With DFT-PBE, we obtain for Si6CSnGe4 (Cm, No. 8) an E_f of 0.21 eV per atom. With DFT-PBEsol, we obtain for the (010) surface of VCoSi (Pnma) (3.5 Å film) a work function of 4.71 eV. Calculations on La2CeIr9 (R3m) with DFT (LDA) (remark: doubtful: the average over energy may be far from the value at the Fermi level itself, and can even change the other way) yield an electronic density of states near the Fermi level (within about 0.4 eV) of 1.140 states/eV per atom. As measured, bulk AgGaO2 (Pna21) has a band gap of 2.19 eV (powder). Calculations on the (11-20) surface plane of delafossite AgGaO2 (R-3m, No. 166) (9.0 Å thick layer) with DFT (LDA) yield a theoretical direct gap Eg,dir of 0.642 eV. Experimentally, bulk Si (diamond, Fd-3m) has a smallest direct gap of 3.35 eV (0 K, at zone centre). Calculations on the (110) surface plane of diamond cubic Si (Fd-3m, No. 227) (slab thickness 9.6 Å, H-passivated) with DFT-HSE06 yield a theoretical direct gap Eg,dir of 1.719 eV. Calculations on Sb replacing Si in sinoite (Si2N2O) (1 of 12 replaced) with revTPSS yield a total spin magnetic moment of the cell of 1 Bohr magnetons and a largest atomic spin magnetic moment of 0.217 Bohr magnetons. With revPBE, we obtain for the neutral Sn self-interstitial in SiSn (P1, No. 1) (24-atom supercell, Si-rich conditions) (remark: doubtful: it includes the strain energy of another functional's geometry) an energy of formation of 1.72 eV. Calculations on a (10-10)-cut slab of SnCu (approximately 7 Å thick, with Bi on the outermost Sn sites) with DFT-PBEsol (remark: doubtful) yield an electronic density of states near the Fermi level (within about 0.2 eV) of 0.284 states/eV per atom. With DFT-PBEsol, we obtain for the (11-20) surface of CdSnSb2 (P3m1) (4.6 Å film) a surface energy σ of 0.33 J/m^2. With DFT-PBEsol, we obtain for MnCoFe5Ni (P4/mmm, No. 123) a net magnetization of 1.89 μ_B/atom. With DFT-PBEsol, we obtain for a neutral vacant B site in Fe2B (I4/mcm, No. 140) (24-atom host supercell) an average nearest-neighbor outward relaxation at the defect site of -0.015 angstrom and a largest host-atom relaxation distance of 0.044 angstrom. With DFT (LDA), we obtain for In4AsSb3 (Amm2, No. 38) an atomic volume of 31.8 A^3/atom. Calculations on the (11-20) surface plane of TiSnSe (P3m1, No. 156) (6.7 Å thick layer) with DFT-PBE (remark: doubtful: it includes the strain energy of another functional's geometry) yield a surface energy σ of 0.62 J/m^2. Calculations on ZrSn3S8 (R-3m, No. 166) with HSE06@PBE yield a theoretical largest gap near EF of 1.500 eV and a theoretical E_LUMO − E_HOMO of 1.500 eV. Calculations on SiGeS2Se2 (P21/m, No. 11) with DFT-r2SCAN (remark: doubtful) yield an electronic density of states near the Fermi level (within about 0.4 eV) of 0.139 states/eV per atom. With DFT-PBEsol, we obtain for TiTaGe2Si2 (F222, No. 22) an atomic volume of 14.9 A^3/atom.